- tetragonal ZnAg2SiSe4(100) (No. 82), slab thickness = 9.0 Å: optB88-vdW electron affinity 4.41 eV
- rhombohedral AlGaO3(0001) (No. 148), slab thickness = 8.9 Å: DFT-PBE electron affinity 3.08 eV
- HfTiC2 (R-3m), (10-10) surface, 3.6 Å film: DFT (LDA) electron affinity 3.54 eV
- InAl2Sb3 (P3m1), (11-20) surface, 4.4 Å film: DFT (r2SCAN) electron affinity 3.62 eV
- ordered Sn0.75Ge0.25C, 2D sheet: hybrid DFT (HSE06) electron affinity 2.78 eV
- clausthalite (PbSe), (110) face, slab thickness = 10.9 Å: DFT-PBE electron affinity 4.33 eV; vs experiment: PbSe (Fm-3m): electron affinity 4.2 eV
- hexagonal CuSrSb(11-20) (No. 194), slab thickness = 8.9 Å: DFT (r2SCAN) electron affinity 2.69 eV
- brannerite V2CdO6(010), slab thickness = 3.5 Å: DFT-PBE electron affinity 5.14 eV
- rhombohedral ordered Sn0.5Ge0.25Si0.25(11-20) (No. 160), 4.3-Å-thick slab passivated with hydrogen: DFT-PBE electron affinity 3.34 eV
- orthorhombic Al2InAs2Sb(010) (No. 44), slab thickness = 8.5 Å: DFT-PBEsol electron affinity 4.20 eV
- Ga3AlAs4 (Cm), (010) surface, 6.1 Å film: PBE+D3(BJ) electron affinity 4.47 eV
- MgZnCl4 (C2/m), sheet, 1 layer: HSE06@PBE electron affinity 2.90 eV
- orthorhombic Ag2GeS3(100) (No. 36), slab thickness = 17.5 Å: LAK electron affinity 4.31 eV
- alpha-GeSe, 2D sheet, 2-layer slab: HSE06@PBE electron affinity 3.32 eV; vs experiment: GeSe (Pnma): electron affinity 4.27 eV (ionisation energy less the band gap)
- Mg2SSe (R3m), (11-20) surface, 4.1 Å film: DFT (r2SCAN) electron affinity 2.98 eV
- SnHfS3 (Pnma), (010) surface, 5.5 Å film: DFT (LDA) electron affinity 4.44 eV